Calculated properties

BiSb3Te6, neutral Te vacancy (site 6 of 6) in a sheet, 20-atom cell / SCAN (remark: doubtful) / IP: 4.73 eV
Ti5C2N3 in C2/m, (100) surface, 13.4 Å film / DFT-PBEsol / mean nearest-neighbor separation: 2.039 Å / film thickness (nucleus to nucleus): 12.74 Å / shortest nearest-neighbor distance: 1.940 Å
MgAg in R-3m, (10-10) surface, 4.3 Å film / EAM (force field) / surface energy γ: 0.72 J/m²
hexagonal Ta₆AsP₅ in #189 / DFT-PBEsol / D(E) averaged from about 0.4 eV below to about 0.4 eV above EF: 0.337 states/eV per atom / formation energy referenced to the P63/mmc phases of TaAs and TaP: 3.820 meV/atom
rhombohedral Bi in R-3m / DFT-PBEsol (remark: doubtful) / D(E) averaged from about 0.2 eV below to about 0.2 eV above EF: 0.081 states/eV per atom
InGaSSe, neutral Se vacancy in a sheet, 36-atom cell / DFT-r2SCAN / out-of-plane distance between the outermost atoms: 5.199 Å / average nearest-neighbor outward relaxation at the defect site: -0.234 Å / largest host-atom relaxation distance: 0.279 Å
tetragonal Si₃C₂Ge in #119, (100) slab, 6.5 Å film / DFT-PBEsol / electron work function: 4.52 eV
monoclinic HfTiO₄ in #11, (010) slab, 3.6 Å film / DFT-PBEsol (remark: doubtful: it includes the strain energy of another functional's geometry) / surface energy γ: 0.69 J/m²
orthorhombic PbSnSTe in #59, (100) slab, 4.4 Å film / DFT-PBEsol / EA: 3.58 eV
ZrTi2N3 in I4/mmm, Hf substituting for Ti, 1 in 10 / DFT-PBE / D(E) averaged from about 0.4 eV below to about 0.4 eV above EF: 0.409 states/eV per atom
orthorhombic Si₂CGe in #31, P-on-C substitution (PC), 25% P / DFT-PBEsol / length of lattice vector a: 3.644 Å / unit-cell parameter b: 7.193 Å / c lattice constant: 4.868 Å / average distance from the dopant site to its 4 nearest neighbors: 2.285 Å / change in average atomic volume: 8.507 %
hexagonal WSSe in #187, neutral S on the W site (SW) (next to 6 S), 24-atom cell / DFT (LDA) / calculated maximum bandgap in the neighbourhood of the Fermi energy: 0.258 eV / calculated energy of the lowest unoccupied state relative to the highest occupied state: 0.176 eV [experiment: WSSe (P3m1): optical gap 1.84 eV (film, 1 layer, photoluminescence band centre)]
tetragonal LaNi₂As₂ in #129, (100) slab, 6.4 Å film / DFT-PBE / mean nearest-neighbor separation: 2.503 Å / film thickness (nucleus to nucleus): 4.800 Å / shortest nearest-neighbor distance: 2.317 Å
hexagonal WNbO₄ in #187, Al-on-Nb substitution (AlNb), 1 in 4 / DFT (LDA) / D(E) averaged from about 0.4 eV below to about 0.4 eV above EF: 0.178 states/eV per atom
cubic W₃Au₅ in #229 / DFT-PBE / mass per unit volume: 18.56 g/cc / mean nearest-neighbor separation: 2.815 Å / length of lattice vector a: 6.502 Å / average bond length from W to its 8 closest atoms: 2.815 Å / average bond length from Au to its 8 closest atoms: 2.815 Å
monoclinic KCu₃S₂ in #12, (100) slab, 13.2 Å film / DFT-PBEsol / surface energy γ: 0.50 J/m²